Computed values

With LAK, we obtain for K4AlTaCl12 in R-3m a calculated bandgap of 1.75 eV.
Calculations on PbK4P2 in R-3m with SCAN yield a calculated bandgap of 0.00 eV.
With mBJ, we obtain for NbAlPb2O6 in P4/mmm ([110] axis strained uniaxially by +3%) a calculated bandgap of 1.24 eV.
Calculations on Ir2NbWO8 in Pmmm with PBEsol yield a calculated bandgap of 0.00 eV.
Calculations on CuLi2Sb in F-43m with PBEsol0 yield a calculated bandgap of 1.45 eV.
With HSE06, we obtain for Cd3SSeTe in P3m1 a calculated bandgap of 0.87 eV.
With HSE06@PBE, we obtain for AlGa2N3 in Cm (-4.5% (100) biaxial strain) a calculated bandgap of 3.85 eV. In the lab, AlGa2N3 (alloy, P63mc) shows a band gap of 4.09 eV (film, photoluminescence peak).
With r²SCAN, we obtain for VZrS4 in P-6m2 (-0.5% (0001) biaxial strain) a calculated bandgap of 0.00 eV.
With PBE, we obtain for KAg2AuO2 in Imm2 a calculated bandgap of 0.00 eV.
Calculations on theta-alumina in C2/m with revTPSS yield a calculated bandgap of 4.48 eV. As measured, Al2O3 (C2/m) has a band gap of 7.4 eV (θ).
With vdW-DF-cx, we obtain for monoclinic indium germanate a calculated bandgap of 1.61 eV. Experiment gives it a band gap of 4.43 eV.
Calculations on W3MoO12 in P4 (+2% uniaxial strain along [001]) with PBEsol yield a calculated bandgap of 0.73 eV.
With r2SCAN0, we obtain for Mg3CaH8 in Immm (at p = 6 GPa) a calculated bandgap of 4.65 eV.
With HSE06@PBE, we obtain for Al3GaIn2P6 in Cm (uniaxial ε_[010] = +2%, ε_⊥ = 0) a calculated bandgap of 2.17 eV.
Calculations on Hf3Nb2O10 in I4/mmm with rSCAN yield a calculated bandgap of 0.00 eV.
Calculations on an isolated sheet of Nb2BiInS4Se4 with HSE06 yield a calculated bandgap of 1.02 eV.
With HSE06@PBE, we obtain for ordered Na0.5Li0.5Ta0.5Nb0.5O3 in R3 (+0.75% (0001) biaxial strain) a calculated bandgap of 5.02 eV.
Calculations on TiZr5N6 in C2/m with PBEsol yield a calculated bandgap of 0.00 eV.
With HSE06, we obtain for ordered Ge0.875Si0.125 in P3m1 (+2% (0001) biaxial strain) (remark: doubtful: the step to a band edge, which was taken from another method's bands, may not hold here) a calculated bandgap of 0.00 eV.
With PBE, we obtain for VHfAsP in Imm2 a calculated bandgap of 0.00 eV.
Calculations on Al2ScN3 in P63mc with HSEsol yield a calculated bandgap of 4.48 eV.
With PBE, we obtain for NiCrSe2 in P-3m1 (uniaxial ε_[1-100] = +1.6%, ε_⊥ = 0) a calculated bandgap of 0.00 eV.
Calculations on antifluorite potassium hexachlorostannate (+1.5% (001) biaxial strain) with HSE06 yield a calculated bandgap of 3.76 eV.
With HSE06@PBE, we obtain for ordered Sn0.25Ge0.75S in Pm a calculated bandgap of 1.51 eV. When Sn0.25Ge0.75S (Pnma) is measured, the band gap is 1.4 eV (nanostructure, diffuse reflectance).